Crystal; Space group; Case; Theory; Volume [Å³/atom]; experimental value
Y3CdN; No. 74; -; r²SCAN; 22; -
Be2(BO3)F; No. 167; -; r²SCAN; 10; volume 10.16 Å³/atom (153 K, diffraction)
La2Mn3Cu9Sb7; No. 174; -; r²SCAN; 19; -
YCr2B6; No. 71; -; r²SCAN; 9; -
SrCaCu(PO4)2; No. 8; -; r2SCAN+U; 14; -
Ba3LaH8; No. 221; -; r²SCAN; 19; -
BaSrAl4O8; No. 4; -; r²SCAN; 14; -
cubic CaZrO3; Pm-3m; -; r2SCAN0; 14; volume 12.99 Å³/atom (diffraction)
TiMo7; No. 229; -; r²SCAN; 16; -
MnSc2O4; Fd-3m; -; r²SCAN; 12; -
Y3Co8Sn4; No. 186; -; r²SCAN; 17; -
V3C; No. 182; -; r²SCAN; 12; -
Cr2GaC MAX phase; P63/mmc; no spin; r²SCAN; 11; -
NaZn2GaSe4; No. 82; -; r2SCAN+rVV10; 24; -
CsVO3 (cesium metavanadate); No. 57; -; HSE; 22; volume 19.11 Å³/atom (diffraction)
Ag3Ni3TeO8; No. 12; -; r²SCAN; 13; -
Li2Sc(HPO4)(PO4); No. 4; -; r²SCAN; 11; -
Ba4B2ON4; Cmce; -; r²SCAN; 19; volume 19.11 Å³/atom (diffraction)
LaMn2Si2; No. 139; -; r²SCAN; 19; volume 18.03 Å³/atom (diffraction)
Ti4VGe3; No. 162; -; r²SCAN; 16; -
BiInS2; P21/m; -; HSE; 26; -
Ti2CAs; No. 194; -; r²SCAN; 13; -
Ti3Sn7O20; No. 65; -; HSE; 12; -
MgPt2Si2; P21/m; -; r²SCAN; 18; -